Computed values

r²SCANh gives Mg4Si3As6Te (R3) (remark: without LO-TO splitting) a highest phonon wavenumber at q = 0 (without LO–TO splitting) of 399 cm-1.
r²SCAN predicts that Au16Mg4La6Ca9Li10Te15 (P4/mmm) (wavelength: 633, thickness: 10) has a minimum principal-axis plasma energy ħω_p,min of 0.02 eV, a ratio of the second-largest to the largest principal plasma energy of 1, an optical reflectivity at a wavelength of 633 nm of 60 %, a localized surface plasmon resonance quality factor −ε1/ε2 at 633 nm of 0.71, a lightness in CIE L*a*b* colour space of 72 and a CIE a* of 9.
r²SCAN+rVV10 predicts that Zn3GeAs2Se2 (P-4m2) has an average volume per atom of 22.4 Å3/atom.
r²SCAN+U, with HSE06's ε∞ gives NbTaMnO6 (P2_12_12) a highest Γ-point phonon frequency including LO–TO splitting of 875 cm-1 and a static birefringence of 1.16.
r²SCAN predicts that InY3CN (P6_3mc) (spin-orbit: if heavy) has an α²F-weighted log-average phonon energy from r2SCAN, including any correction for SOC of 10.6 meV, an intrinsic London penetration depth from r²SCAN, with any correction for spin-orbit coupling of 77 nm, a r2SCAN superconducting coherence length in the clean limit, including any spin-orbit correction of 1761 nm and a r2SCAN λ⟨ω²⟩ with spin-orbit correction where applied of 158 meV².
r²SCAN gives LuNa7SeS (R-3m) an average volume per atom of 33.2 Å3/atom.
In the lab, Ga2ZnGeN4 (alloy, P63mc) shows a band gap of 3.02 eV. G0W0 with spin-orbit coupling gives Ga2ZnGeN4 (Pmn2_1) a calculated VBM–CBM gap of 3.45 eV.
r²SCAN gives Au6Ag9KRb2 (P6/mmm) a mass density of 9.83 g/cm³, an E_hull (compound itself excluded from the hull) of 46 meV/atom and a density of states at the Fermi energy of 0.20 per eV per atom.